Calculated properties

With r2SCAN+rVV10, we obtain for C₁₆H₈F₆O₆S₂ (P1̄, no. 2) a computed minimum direct band gap of 2.118 eV.

With DD-r2SCANH, we obtain for Cd₃Se₂S (Pm, no. 6) a computed minimum direct band gap of 1.806 eV.

Calculations on TiLa₂N₂Te₂ (I4/mmm, no. 139) with HSE12s yield a computed minimum direct band gap of 0.508 eV.

Calculations on Ge₄TeF₆ (R3, no. 146) with HSE06 yield a computed minimum direct band gap of 1.994 eV.

Calculations on ZrTeSe4 (C2/m) with GW (G₀W₀@r2SCAN) yield a computed minimum direct band gap of 1.032 eV.

With B3LYP, we obtain for wurtzite CdTe (P63mc) (-0.8% biaxial strain in the (10-10) plane) a computed minimum direct band gap of 1.682 eV. Experimentally, CdTe (P63mc) has a band gap of 1.47 eV (film, UV-Vis absorption).

With r2SCAN, we obtain for AgAlS₂ (silver aluminum sulfide) (P3m1, no. 156) (under uniaxial strain of +0.5% in the [112̄0] direction) a computed minimum direct band gap of 2.405 eV. In the lab, unstrained AgAlS2 (chalcopyrite, I-42d) shows a band gap of 3.13 eV.

Calculations on CaSr₂BaS₄ (Cmmm, no. 65) (ε_biax = -1% in the (001) plane) with PBE0 yield a computed minimum direct band gap of 3.936 eV.